With PW91, we obtain for a freestanding sheet of W$_{2}$S$_{3}$Se a calculated band gap of 1.90 eV.
With PBE0@PBE, we obtain for Na4Mg2SeS3 (space group Fmm2) (+1.5% uniaxial strain along [010]) a calculated band gap of 4.29 eV.
Calculations on CoWSi (space group Amm2, no. 38) (uniaxial strain ∥ [010]: -1.6%) with PBEsol yield a calculated band gap of 0.00 eV.
Calculations on LuBa2Cu3O6 (space group P4/mmm) (+2% biaxial strain in the (110) plane) with r²SCAN yield a calculated band gap of 0.00 eV.
Calculations on MoCrN$_{2}$ (space group P$\bar{3}$m1, no. 164) (at 4 GPa) with PBE (remark: doubtful) yield a calculated band gap of 0.00 eV.
Calculations on TiSnSr$_{2}$O$_{6}$ (space group P4/mmm, no. 123) with PBE0 yield a calculated band gap of 4.09 eV.
With PBE, we obtain for SnGeSi$_{2}$O$_{8}$ (space group Immm, no. 71) a calculated band gap of 2.36 eV.
In experiments on unstrained SnCdCu2Se4 (stannite, I-42m), the band gap is 0.94 eV (direct). Calculations on stannite SnCdCu$_{2}$Se$_{4}$ (uniaxial strain ∥ [110]: +3%) with HSE06 yield a calculated band gap of 0.54 eV.
Calculations on NiAuAgPb (space group R-3m) (at 5 GPa) with WC yield a calculated band gap of 0.00 eV.
Experiment gives unstrained SrRuO3 (Pnma) a band gap of 0 eV (a metal, no gap). With PBEsol, we obtain for SrRuO3 (space group Imma) (-1.5% biaxial strain in the (001) plane) a calculated band gap of 0.00 eV.
With r2SCAN+rVV10, we obtain for Ti2CSe2 (space group I4/mmm) (at 6 GPa) a calculated band gap of 0.00 eV.
Calculations on Hf$_{3}$Si$_{5}$C$_{8}$ (space group P$\bar{4}$, no. 81) with HSE06@PBE yield a calculated band gap of 1.30 eV.